WMoVCrC2 (P4mm, tetragonal), lattice parameters set to NbMoVCrC2 values / DFT (r2SCAN) / average nearest-neighbour interatomic distance: 2.047 Å / average distance from the W site to its 5 nearest neighbors: 2.201 Å
ZnHfF6 (R-3, rhombohedral), lattice parameters set to ZnTiF6 values / DFT-PBEsol / total (electronic + ionic) dielectric constant: 7.7
Rb6OTe2 (Fm-3m, cubic) / DFT (r2SCAN) / total (electronic + ionic) dielectric constant: 8.7
Ta4Se3S5 (Cm, monoclinic) / r²SCAN+D3(BJ) / heat of formation: -1.13 eV/atom
HfNi6Sb (P4/mmm, tetragonal) / TM / DOS within ~0.2 eV of E_F: 0.471 states/eV per atom
Sr3BSbO3 (P63/mmc) / DFT-PBEsol / direction-averaged n(0): 2.300 / Δn (n_e − n_o): -0.081
In2AlGaAs2Sb2 (Pm, monoclinic) / hybrid DFT (HSE06) (remark: without LO-TO splitting) / top zone-centre optical mode: 335 cm^-1
Hf3ZrTa2Nb2Ge4 (C2, monoclinic) / hybrid DFT (HSE06) / DOS within ~0.4 eV of E_F: 0.367 states/eV per atom / mixing enthalpy with respect to Immm Zr2TaNbGe2 and Immm Hf2TaNbGe2: 0.091 meV/atom
Cu2IrAg (P4/mmm, tetragonal) / PET-OMAD-S (machine-learned potential) / mean atomic volume: 13.3 A^3/atom
Hf2NbC2 (R-3m, rhombohedral) / r²SCAN-L / DOS within ~0.2 eV of E_F: 0.705 states/eV per atom
Rb2GeSeTe (P21/m, monoclinic) / vdW-DF-cx (remark: doubtful: it includes the strain energy of another functional's geometry) / heat of formation: -0.85 eV/atom
Cd2Si2PSbAs2 (C2, monoclinic), -1% [010] uniaxial strain / mBEEF / computed lowest direct bandgap: 1.134 eV
Mg2Cd3O5 (I4/mmm, tetragonal) / DFT-PBEsol (remark: without LO-TO splitting) / top zone-centre optical mode: 572 cm^-1
ZnGa2Se2S2 (C2, monoclinic) / DFT-PBEsol / mean atomic volume: 21.8 A^3/atom
Ti5AlC2 (P-6m2, hexagonal) / PET-OMAD-S (machine-learned potential) / heat of formation: -0.62 eV/atom
Hf2ScN (P63/mmc, hexagonal), lattice parameters set to Hf2InN values / DFT-PBEsol (remark: without LO-TO splitting) / top zone-centre optical mode: 508 cm^-1
MgCd2S2Se (P1, triclinic) / hybrid DFT (HSE06) / heat of formation: -0.92 eV/atom
PtAs2 (Pa-3, cubic) / HSE03 / computed electronic band gap: 0.47 eV [measured: band gap 0.8 eV (polycrystal, thermal gap, approximate, sintered sample, from 700-1000 K data, resistivity vs temperature)]
Cs2AlVTe4 (C2, monoclinic) / hybrid DFT (HSE06) / magnetic moment: 0.25 μB per atom
SrNiCuSi (P-6m2, hexagonal) / DFT-PBEsol / heat of formation: -0.41 eV/atom
Ca2HfZrSb2P2 (P2/m, monoclinic) / rev-vdW-DF2 / DOS within ~0.4 eV of E_F: 0.190 states/eV per atom / mixing enthalpy with respect to P2/m Ca2HfZrSb4 and P2/m Ca2HfZrP4: 121.3 meV/atom
Zn2BiSbO6 (R-3) / SCAN+rVV10 / heat of formation: -1.53 eV/atom
W2GeP (P4mm, tetragonal) / hybrid DFT (HSE06) / computed electronic band gap: 0.00 eV
Cs2YbCl4 (I4/mmm) / DFT (LDA) (remark: 4f levels left out) / computed lowest direct bandgap: 5.107 eV
Zr2VN3 (Immm, orthorhombic) / DFT (r2SCAN) / length of lattice vector a: 3.209 Å / b: 4.495 Å / unit-cell parameter c: 9.432 Å / crystallographic density D_x: 6.724 g cm⁻³ / average nearest-neighbour interatomic distance: 2.228 Å
Zn3Mg2STe4 (R3m) / r²SCAN+rVV10 / computed electronic band gap: 0.86 eV
MoSSe (P21/m, monoclinic) / PBEsol+DMFT / largest local d moment surviving at long times in the paramagnet: 0.000 μB / maximum instantaneous local moment of a d shell: 1.721 μB / quasiparticle mass enhancement factor m*/m_b: 1.057
MgZnPbSnSe4 (P2/m, monoclinic) / DFT-PBEsol / G_VRH: 26.94 GPa / Hill-averaged Young's modulus: 70.65 GPa / Poisson's ratio (Voigt–Reuss–Hill average): 0.311 / longitudinal sound speed in the polycrystalline material: 3.882 km/s / transverse sound velocity v_t of the polycrystalline aggregate: 2.033 km/s / Debye temperature derived from elastic moduli: 237.1 K
BaCu2P2 (P4/nmm, tetragonal) / PET-OMat-S (machine-learned potential) / G_VRH: 39.23 GPa / Hill-averaged Young's modulus: 99.91 GPa / single-crystal elastic constant C11: 118.3 GPa / single-crystal elastic constant C12: 64.25 GPa / single-crystal elastic constant C13: 52.39 GPa / single-crystal elastic constant C33: 94.85 GPa
delafossite PdCoO2 (R-3m, rhombohedral), ε_biax = +1.6% in the (10-10) plane, all other strains zero / DFT-PBEsol (remark: without LO-TO splitting) / top zone-centre optical mode: 642 cm^-1 [measured: unstrained PdCoO2 (delafossite, R-3m): highest zone-centre phonon 730 cm⁻¹ (single crystal)]
CaCu2S2 (P-3m1) / DFT-PBEsol / computed electronic band gap: 1.18 eV
HfZr2S3Se3 (P3m1, trigonal) / HSEsol / computed lowest direct bandgap: 1.967 eV